DFT results

RhNiCuSn intermetallic in F$\bar{4}$3m / HSE06 / atomic volume 13.9 A^3/atom
TaNb$_{2}$Mo$_{2}$Rh intermetallic in I4mm, at 4 GPa / N12 / atomic volume 16.0 A^3/atom
Sr$_{3}$ZnN$_{2}$O in P4/mmm / PET-OMAD-S (machine-learned potential) / atomic volume 18.0 A^3/atom
lead zirconium oxide (PbZrO$_{3}$) in Cm / r2SCAN / atomic volume 14.6 A^3/atom; vs measured: PbZrO3 (Pbam): volume 14.27 Å³/atom (100 K, diffraction)
indium gallium phosphide (InGa$_{2}$P$_{3}$) in Cmc2$_{1}$, -1.2% biaxial strain in the (100) plane / r2SCAN / atomic volume 21.6 A^3/atom
gallium arsenide (GaAs) in I4mm / HISS / atomic volume 20.0 A^3/atom; vs measured: GaAs (F-43m): volume 22.59 Å³/atom (diffraction)
Cd3S2Te in Cmc21 / PBEsol / atomic volume 27.5 A^3/atom
CaMgTl$_{2}$BrCl$_{5}$ in P1, at 4 GPa / r2SCAN / atomic volume 24.9 A^3/atom
10H-SiC in P3m1, +1% biaxial strain in the (10-10) plane / PET-OMat-S (machine-learned potential) / atomic volume 10.7 A^3/atom; vs measured: unstrained SiC (P3m1): volume 10.34 Å³/atom (diffraction)
Nb$_{2}$Ni$_{3}$Co intermetallic in R$\bar{3}$m, at 10 GPa / PBEsol / atomic volume 12.0 A^3/atom
BaNiGa intermetallic in P$\bar{6}$m2 / r2SCAN / atomic volume 25.2 A^3/atom
HfPt in P4/nmm / HSE06 / atomic volume 19.0 A^3/atom; vs measured: HfPt (Pm-3m): volume 16.85 Å³/atom (diffraction)
rock-salt InSe / LDA / atomic volume 23.6 A^3/atom
Hf2RhAg3 in P4mm / r2SCAN-L / atomic volume 18.0 A^3/atom
gallium aluminum arsenide (GaAl$_{2}$As$_{3}$) in C222$_{1}$ / PET-OMat-S (machine-learned potential) / atomic volume 23.6 A^3/atom
SnGe3S2Se2 in R3m, at 6 GPa / HSE06 / atomic volume 20.5 A^3/atom